Simulation summary

Task: estimate the PBEsol0 result for In6Te7 (P21/m) (at 6 GPa).
Answer: calculated VBM–CBM gap 0.0 eV

Q: What does HSE06@PBE give for Zn2SeTe (P3m1) (+1.5% biaxial strain in the (11-20) plane, other dimensions held)?
A: The calculated VBM–CBM gap is 1.1 eV.
In the lab, unstrained ZnSe0.5Te0.5 (alloy, F-43m) shows a band gap of 2.3 eV.

Task: estimate the DFT (PBE) result for L10 CuNi (P4/mmm) ((100) plane strained biaxially by +3%).
Answer: calculated VBM–CBM gap 0.0 eV

Task: estimate the PW91 result for Hf2TiCN2 (I4mm) (+1% biaxial strain in the (001) plane).
Answer: calculated VBM–CBM gap 0.0 eV

Task: estimate the DFT (PBEsol) result for BaZrGe2O7 (Imma).
Answer: calculated VBM–CBM gap 2.2 eV

Task: estimate the PW91 result for rutile palladium dioxide.
Answer: calculated VBM–CBM gap 0.0 eV

Q: What does DFT (PBE) give for Hg7S6Se (R3m)?
A: The calculated VBM–CBM gap is 0.0 eV.

Task: estimate the GW (G0W0 from PBE) result for h-boron nitride (uniaxial [11-20] strain of +1.6%).
Answer: calculated VBM–CBM gap 4.8 eV
Experimentally, unstrained BN (hexagonal, P63/mmc) has a band gap of 6.4 eV (approximate).

Task: estimate the HSE06@PBE result for GaAlSb2 (Pmc21) (+1.8% shear strain between [100] and [010]).
Answer: calculated VBM–CBM gap 0.9 eV

Q: What does HSE06@PBE give for SnGeSi2O8 (P1) (+1% (001) biaxial strain, out-of-plane dimension fixed)?
A: The calculated VBM–CBM gap is 4.9 eV.

Q: What does GFN1-xTB (tight binding) give for PbSi3C2Ge2 (P3m1) (under 6 GPa pressure)?
A: The calculated VBM–CBM gap is 0.0 eV.

Q: What does AM05 give for Au (C2/m)?
A: The calculated VBM–CBM gap is 0.0 eV.
In the lab, Au (Fm-3m) shows a band gap of 0 eV (a metal, no gap).

Task: estimate the HSE06@PBE result for Al2GaB3N6 (Amm2) (under 1 GPa pressure).
Answer: calculated VBM–CBM gap 3.5 eV

Q: What does PBEsol+D3(BJ) give for Mg4SiGe (P4/mmm) (+3% uniaxial strain along [100])?
A: The calculated VBM–CBM gap is 0.0 eV.

Q: What does PBE0@PBE give for SiZrO4 (P-4m2) (under 3 GPa pressure)?
A: The calculated VBM–CBM gap is 4.6 eV.
Experimentally, SiZrO4 (amorphous) at ambient pressure has a band gap of 6.0 eV.

Task: estimate the GW (G0W0 from PBE) result for ScYGaN3 (P3m1) (on the lattice of ScInGaN3).
Answer: calculated VBM–CBM gap 1.5 eV

Q: What does HSE06 hybrid DFT give for TiGeO4 (Cmmm) (at the lattice parameters of SnGeO4)?
A: The calculated VBM–CBM gap is 2.1 eV.

Q: What does PBE+SOC give for ordered Si0.5Ge0.5 (R-3m) (+2% (0001) biaxial strain, out-of-plane dimension fixed) (remark: doubtful: the gap is so narrow that the bands may be crossed or inverted)?
A: The calculated VBM–CBM gap is 0.1 eV.
When Si0.5Ge0.5 (alloy, amorphous) is measured, the optical gap is 1.43 eV (film, hydrogenated a-Si,Ge:H, about 50 at.% Ge, magnetron sputtered, Tauc plot).

Task: estimate the HSE06@PBE result for lanthanum yttrium aluminum oxide (LaYAl2O6) (R32).
Answer: calculated VBM–CBM gap 6.7 eV

Q: What does GW (G0W0 from PBE) give for ordered In0.5Ga0.5S (P-6m2) (under 2 GPa pressure)?
A: The calculated VBM–CBM gap is 1.8 eV.

Q: What does LDA (VWN) give for SnS2 (I-42d)?
A: The calculated VBM–CBM gap is 1.4 eV.
In the lab, SnS2 (phase not stated) shows a band gap of 2.18 eV (bulk).

Q: What does DFT (PBEsol) give for Ga2NP (P3m1) (P3m1 order with 12% unlike pairs)?
A: The calculated VBM–CBM gap is 0.0 eV.

Q: What does r2SCAN meta-GGA give for aluminum zirconium carbide (Al4Zr2C5) (R-3m) (+1.5% (0001) biaxial strain, out-of-plane dimension fixed)?
A: The calculated VBM–CBM gap is 0.0 eV.

Q: What does DFT (PBEsol) give for MnFe5Ni6 intermetallic (P4/mmm) (at the lattice parameters of MnPt5Ni6)?
A: The calculated VBM–CBM gap is 0.0 eV.